DD-PBE0 run on Ruddlesden–Popper Sr3Ti2O7 finished: computed largest spacing between adjacent energy levels near the Fermi level = 3.740 eV, computed HOMO-LUMO gap = 3.740 eV; vs experiment: band gap = 3.44 eV (powder, 295 K, diffuse reflectance)
DFT-r2SCAN run on CaPd2P2 [P2/m, #10], neutral P on the Pd site (P_Pd) (site 2 of 2), 30-site supercell finished: mean radial displacement of the defect's first coordination shell (positive outward) = 0.121 angstrom, maximum change in position of a host atom = 0.121 angstrom
HSE06+D3(BJ) run on Ga2SeS [Pm, #6], two-dimensional crystal, thickness of 2 layers finished: computed E_g = 2.65 eV
vdW-DF-C09 run on Zr3Nb2N5 [C2/m], (100) surface, 18.4 Å film finished: DOS within ~0.2 eV of E_F = 0.354 states/eV per atom
rVV10 run on Bi2PoSe2 [R3m, #160] (remark: doubtful: the gap is so narrow that the bands may be inverted) finished: hole eff. mass (directional harmonic avg.) = 0.164 m0
MACE-MPA-0 (machine-learned potential) run on Ti4Ni2Al5 [P2/m, #10] (remark: doubtful: it relaxed to a cell whose proportions differ from the given one's by over 8%) finished: θ_D from elastic constants = 469.7 K
DFT-r2SCAN run on Cd3Zn3Se5Te [P3m1, #156], substitutional Ga on the Zn site (Ga_Zn) (site 2 of 3), 1 of 12 replaced (remark: doubtful: the moment doesn't fit the electron count, so bands are partly filled on this k-mesh) finished: net μ_spin per cell = 0.556 Bohr magnetons, maximum atom-resolved spin moment = 0.141 Bohr magnetons
DFT-HSE06 run on Au4Cu3 [I4/mmm], (100) surface, 4.4 Å film (remark: doubtful) finished: DOS within ~0.2 eV of E_F = 0.260 states/eV per atom
DFT-PBEsol run on Ge7C [P-43m, #215] finished: formation energy from the elements = 0.30 eV per atom
PBEsol+DMFT run on HfRu2Ge(110) surface [Fm-3m, #225], slab thickness = 4.4 Å finished: largest persistent d-electron local moment in the paramagnet = 0.123 Bohr magnetons, largest instantaneous d-shell magnetic moment = 1.482 Bohr magnetons, quasiparticle mass enhancement = 1.169
r2SCAN+rVV10 run on KNiAu3C6N6 [P312, #149], neutral interstitial H (H_i), 34-site supercell (remark: doubtful: the moment doesn't fit the electron count, so bands are partly filled on this k-mesh) finished: net μ_spin per cell = 3.117 Bohr magnetons, maximum atom-resolved spin moment = 1.697 Bohr magnetons
DFT-PBEsol run on RhCuSe4 [P2/m], Mn substituting for Cu, 1 in 4 finished: substitution energy E_sub = -0.51 eV
DFT-r2SCAN run on 6H-BaFeO3 [P63/mmc], neutral Ba vacancy (site 2 of 2), 30-atom cell finished: DOS within ~0.4 eV of E_F = 0.095 states/eV per atom, spin polarization near the Fermi level = -86.20 %, net μ_spin per cell = 22 Bohr magnetons, maximum atom-resolved spin moment = 3.844 Bohr magnetons
DFT-PBEsol run on Pd7Cu2 [P-31m], neutral Cu vacancy, 27-atom cell finished: DOS within ~0.4 eV of E_F = 1.348 states/eV per atom
HSE06+D3(BJ) run on SbSeCl [R-3m, #166] finished: computed largest spacing between adjacent energy levels near the Fermi level = 1.277 eV, computed HOMO-LUMO gap = 1.277 eV
DFT-r2SCAN run on SiSn(001) surface [Fmmm, #69], 11.0 Å slab, dangling bonds saturated with H finished: E_vac − E_VBM = 4.21 eV